Simulation summary

zinc-blende CdTe (space group F-43m, No. 216), -1.5% (001) biaxial strain by r2SCAN+D3(BJ) => volume 34.0 Å³ per atom [measured: unstrained CdTe (F-43m): volume 34.01 Å³/atom (diffraction)]
Ni3Fe (space group R-3m, No. 166), at a pressure of 3 GPa by DFT (PBEsol) => change in volume -1.358 %
ordered Cd0.5Zn0.5SnO3 (space group R3, No. 146), -0.8% (0001) biaxial strain by PET-OMAD-S (machine-learned potential) => energy relative to the unstrained cell 1.533 meV/atom, mean in-plane stress, positive in tension -2.536 GPa
cubic perovskite CaMoO3, at a pressure of 3 GPa by PW91 => volume 12.1 Å³ per atom [measured: CaMoO3 (Pnma) at ambient pressure: volume 11.84 Å³/atom (diffraction)]
NbWReS6, 2D slab by r2SCAN meta-GGA => lattice constant a 3.203 Å, lattice constant b 16.64 Å, mean distance to the nearest neighbour 2.404 Å, height between the outermost atoms 3.186 Å, shortest distance from S to its first shell of neighbours 2.379 Å, longest distance from S to its first shell of neighbours 2.454 Å
ordered ZnSe0.5Te0.5 (space group P3m1, No. 156) by PBE+U => hole mass (harmonic mean over directions) 0.243 m_e
BaMn6CoO12 (space group R-3, No. 148) by PBE+U => lattice constant a 10.73 Å, lattice constant c 6.480 Å
B2Te5 (space group I4/m, No. 87) by LAK => volume 29.7 Å³ per atom
AgNbOH3 (space group P-1) by RPBE => density of states within about 0.4 eV of the Fermi level 0.271 states/eV per atom
TiSi (space group Cmmm, No. 65) by DFT (PBE) (remark: without LO-TO splitting) => highest zone-center phonon frequency 352 cm⁻¹
marcasite FeS2, +2% biaxial strain in (001), no Poisson relaxation by GW (G0W0@PBEsol) (remark: doubtful: the step to a band edge, which was taken from another method's bands, may not hold here) => calculated smallest direct gap 1.057 eV
ordered Hg0.5Zn0.5Se0.25S0.25Te0.5 (space group P3m1, No. 156), +3% strain applied along the [0001] axis by DFT (PBEsol) => lattice constant a 4.233 Å, lattice constant c 14.37 Å, density 6.689 g/cm³, mean distance to the nearest neighbour 2.516 Å, shortest distance from Se to its first shell of neighbours 2.461 Å, longest distance from Se to its first shell of neighbours 2.672 Å